First-principles data

FeScGe [Pnnm]; DFT (r2SCAN); V/N: 16.4 Å³ per atom
CaAlC2 [P1]; r²SCAN+rVV10; formation enthalpy: -0.25 eV atom⁻¹
hexagonal CrSi2; DFT (r2SCAN); K0: 216 GPa [measured: bulk modulus = 172 GPa (single crystal)]
Mn2RbAsTe [I4mm]; r²SCAN+rVV10; maximum local magnetic moment: 4.04 μ_B; magnetisation μ0M: 0.00 T; FM stabilisation energy against the most favourable competing order: -383 meV per magnetic atom
natrotantite (Ta4Na2O11); r²SCANh; theoretical electronic band gap: 4.86 eV [measured: band gap = 4.1 eV (powder, UV-vis diffuse reflectance)]
MgCuOF2 [P2/m]; DFT (r2SCAN); theoretical electronic band gap: 0.45 eV
Mn2ZnAl3 [Pmma], (102) surface; DFT (r2SCAN); surface energy per unit area: 1.25 J m⁻²
Ba3Li4KH11 [P212121]; DFT (r2SCAN); magnetic moment per atom: 0.00 μB/atom
YGaB2O6 [C2]; hybrid DFT (HSE06); theoretical electronic band gap: 6.09 eV
LiNbO3-type OsLiO3; DFT (r2SCAN); crystallographic density Dx: 8.33 g/cm^3; decomposition energy (negative if stable): -31 meV atom⁻¹; cohesive energy of the solid: 5.16 eV atom⁻¹
MgGa2GeN4 [Cmc21]; DFT (r2SCAN); magnetic moment per atom: 0.00 μB/atom
TaCs9As8I6 [P4], (102) facet; r²SCAN+rVV10 (remark: perhaps lowered by a distortion); surface energy per unit area: 0.24 J m⁻²
ZnCu3Te4 [P3m1], (11-20) facet; r²SCAN+rVV10; surface energy per unit area: 0.46 J m⁻²
GaMgNOF6 [Ima2]; GW (G₀W₀@HSE06); theoretical electronic band gap: 8.46 eV
PbRu3Fe2Y12 [Immm], (101) facet; DFT (r2SCAN); workfunction: 3.68 eV
BeCoW [Imma], (112) facet; DFT (r2SCAN); surface energy per unit area: 3.34 J m⁻²
PBrCl4 [P4/nmm], (201) surface; r²SCAN+rVV10; surface energy per unit area: 0.18 J m⁻²
CoPo2 [P-3m1]; r²SCAN+rVV10; magnetic moment per atom: 0.00 μB/atom
Mn3MoN4 [C2/m]; DFT (r2SCAN); V/N: 9.6 Å³ per atom
CrNi2CuO6 [P-1]; r²SCAN+U; V/N: 10.5 Å³ per atom
NdCaNaF6 [P3], (10-11) facet; DFT (r2SCAN); surface energy per unit area: 0.74 J m⁻²
Mn2Mo3C [I4/mmm]; DFT (r2SCAN); formation enthalpy: 0.10 eV atom⁻¹
RuCrP [Pnma]; DFT (r2SCAN); formation enthalpy: -0.63 eV atom⁻¹
MnBeF6 [Cc]; DFT (r2SCAN); decomposition energy (negative if stable): 9 meV atom⁻¹